First-principles data

With PBE, we obtain for antifluorite potassium sulfide a calculated largest eigenvalue gap in the neighborhood of the Fermi level of 2.379 eV and a calculated highest occupied to lowest unoccupied eigenvalue gap of 2.379 eV.
Calculations on Ga substituting for Sn (next to 5 S and 1 Se) in SnSSe (P1) (1 in 8) with vdW-DF-cx yield a calculated largest eigenvalue gap in the neighborhood of the Fermi level of 0.456 eV and a calculated highest occupied to lowest unoccupied eigenvalue gap of 0.000 eV. Experimentally, SnSSe (alloy, P-3m1) has a band gap of 1.59 eV (nanostructure, diffuse reflectance).
With PW91, we obtain for Ge incorporated on the N sublattice (GeN) in CuAu-ordered AlGaN2 (P-4m2, No. 115) (substituted fraction x = 1/16) a calculated largest eigenvalue gap in the neighborhood of the Fermi level of 0.911 eV and a calculated highest occupied to lowest unoccupied eigenvalue gap of 0.000 eV.
Calculations on neutral Sb on the As site (SbAs) in RuSbAs (Pmn21, No. 31) (-1% biaxial epitaxial strain on (010) (ordered-phase indexing), 24-atom simulation cell) with HSE06@PBE yield a calculated largest eigenvalue gap in the neighborhood of the Fermi level of 0.532 eV and a calculated highest occupied to lowest unoccupied eigenvalue gap of 0.532 eV.
Calculations on neutral S on the Se site (SSe) (next to 3 Mo) in WMo3S6Se2 (P3m1, No. 156) (36-atom supercell) with PBE+D3(BJ) yield a calculated largest eigenvalue gap in the neighborhood of the Fermi level of 0.529 eV and a calculated highest occupied to lowest unoccupied eigenvalue gap of 0.529 eV.
With revPBE, we obtain for Hg substituting for Na in K2NaCl3 (P-3m1) (1 in 4) (remark: doubtful: a missing or small moment may come from starting with too little spin, or none) a calculated largest eigenvalue gap in the neighborhood of the Fermi level of 3.170 eV and a calculated highest occupied to lowest unoccupied eigenvalue gap of 0.000 eV.
Calculations on a neutral O vacancy (next to 1 Cd and 3 Rh) in ZnCdRh4O8 (F-43m) (28-atom cell) with HSE06@PBE yield a calculated largest eigenvalue gap in the neighborhood of the Fermi level of 2.008 eV and a calculated highest occupied to lowest unoccupied eigenvalue gap of 2.008 eV.
With HSE06, we obtain for a neutral In monovacancy (VIn) in spinel magnesium indium oxide (Fd-3m, No. 227) (28-atom supercell) a calculated largest eigenvalue gap in the neighborhood of the Fermi level of 1.504 eV, a calculated highest occupied to lowest unoccupied eigenvalue gap of 0.000 eV and a maximum spin magnetic moment on a single atom of 0.439 μ_B.
With HSE06@PBE, we obtain for neutral S on the Se site (SSe) (site 1 of 3) in Mo2SSe3 (P3m1, No. 156) (24-atom supercell) a calculated largest eigenvalue gap in the neighborhood of the Fermi level of 1.287 eV and a calculated highest occupied to lowest unoccupied eigenvalue gap of 1.287 eV.
Calculations on Sb incorporated on the Zr sublattice (SbZr) in zirconium silicate (Imm2, No. 44) (-1.5% biaxial strain in the (110) plane (indexed on the ordered cell), 12.5% Sb doping) with PBE0 (remark: doubtful) yield a calculated largest eigenvalue gap in the neighborhood of the Fermi level of 2.735 eV. When undoped ZrSiO4 (body-centred tetragonal, I41/amd) is measured, the band gap is 6.5 eV (approximate experimental value).
With r2SCAN, we obtain for a neutral Pb monovacancy (VPb) in B1 lead sulfide (32-atom supercell) a calculated largest eigenvalue gap in the neighborhood of the Fermi level of 0.740 eV and a calculated highest occupied to lowest unoccupied eigenvalue gap of 0.000 eV. Experimentally, undoped PbS (galena, Fm-3m) has a band gap of 0.4 eV.
With r2SCAN+D3(BJ), we obtain for InAlO3 (R32) a calculated largest eigenvalue gap in the neighborhood of the Fermi level of 3.232 eV and a calculated highest occupied to lowest unoccupied eigenvalue gap of 3.232 eV.
With HSE06, we obtain for C substituting for N in AlN (Fm-3m) (1 in 16) a calculated largest eigenvalue gap in the neighborhood of the Fermi level of 5.048 eV, a calculated highest occupied to lowest unoccupied eigenvalue gap of 0.000 eV, a total spin moment m_s of the cell of 1 μ_B and a maximum spin magnetic moment on a single atom of 0.202 μ_B. Experiment gives undoped AlN (P63mc) a band gap of 6.02 eV.
Calculations on a neutral Li interstitial (Li_i) in NaCl-type strontium sulfide (32-atom supercell) with PBE (remark: doubtful: the moment doesn't fit the electron count, so bands are partly filled on this k-mesh) yield a calculated largest eigenvalue gap in the neighborhood of the Fermi level of 2.502 eV and a calculated highest occupied to lowest unoccupied eigenvalue gap of 0.000 eV. Experiment gives undoped SrS (face-centred cubic, Fm-3m) a band gap of 4.3 eV.
With PBE, we obtain for F incorporated on the O sublattice (FO) in sodium molybdate (I41/amd, No. 141) (substituted fraction x = 1/16) a calculated largest eigenvalue gap in the neighborhood of the Fermi level of 3.190 eV and a calculated highest occupied to lowest unoccupied eigenvalue gap of 0.507 eV. Experiment gives undoped Na2MoO4 (Fd-3m) an optical gap of 4.57 eV (absorption edge from [F(R)hv]^2 plot, UV-Vis diffuse reflectance).
With SCAN, we obtain for a neutral Ga monovacancy (VGa) (next to 1 As and 3 P) in CuPt-ordered Ga2PAs (28-atom supercell) (remark: doubtful: the moment doesn't fit the electron count, so bands are partly filled on this k-mesh) a calculated largest eigenvalue gap in the neighborhood of the Fermi level of 0.925 eV and a calculated highest occupied to lowest unoccupied eigenvalue gap of 0.000 eV. Experiment gives undoped Ga2PAs (alloy, F-43m) a band gap of 2.0 eV (300 K).
Calculations on LiGdSe2 (R-3m, No. 166) with HSE06+D3(BJ) yield a calculated largest eigenvalue gap in the neighborhood of the Fermi level of 1.802 eV, a calculated highest occupied to lowest unoccupied eigenvalue gap of 1.802 eV and a maximum spin magnetic moment on a single atom of 7.003 μ_B.
With r2SCAN, we obtain for a neutral Cl monovacancy (VCl) (next to 1 Cd and 2 Zn) in Zn3CdCl8 (R-3m, No. 166) (24-atom supercell) a calculated largest eigenvalue gap in the neighborhood of the Fermi level of 1.936 eV and a calculated highest occupied to lowest unoccupied eigenvalue gap of 0.381 eV.
Calculations on C3Si (P3m1, No. 156) with GFN1-xTB (tight binding) yield a calculated largest eigenvalue gap in the neighborhood of the Fermi level of 1.677 eV and a calculated highest occupied to lowest unoccupied eigenvalue gap of 1.677 eV.
Calculations on YScTa2O8 (P2) with PBEsol yield a calculated largest eigenvalue gap in the neighborhood of the Fermi level of 4.133 eV and a calculated highest occupied to lowest unoccupied eigenvalue gap of 4.133 eV.
Calculations on a sheet of SnSb2Te4 (under +1% of biaxial strain in its plane) with PBE+D3(BJ) yield a calculated largest eigenvalue gap in the neighborhood of the Fermi level of 0.569 eV and a calculated highest occupied to lowest unoccupied eigenvalue gap of 0.569 eV.
Calculations on a neutral Ge vacancy (site 4 of 4) in Ge6TeSe5 (Cm) (36-atom cell) with PBE+rVV10L yield a calculated largest eigenvalue gap in the neighborhood of the Fermi level of 0.343 eV and a calculated highest occupied to lowest unoccupied eigenvalue gap of 0.000 eV.
With PBEsol, we obtain for neutral Ga on the Al site (GaAl) (site 2 of 4) in Al4GaN5 (R3m, No. 160) (40-atom supercell) a calculated largest eigenvalue gap in the neighborhood of the Fermi level of 2.823 eV and a calculated highest occupied to lowest unoccupied eigenvalue gap of 2.823 eV.
With PBEsol, we obtain for a neutral Ta monovacancy (VTa) in Li2TaNbO6 (R3, No. 146) (40-atom supercell) a calculated largest eigenvalue gap in the neighborhood of the Fermi level of 2.138 eV and a calculated highest occupied to lowest unoccupied eigenvalue gap of 0.000 eV.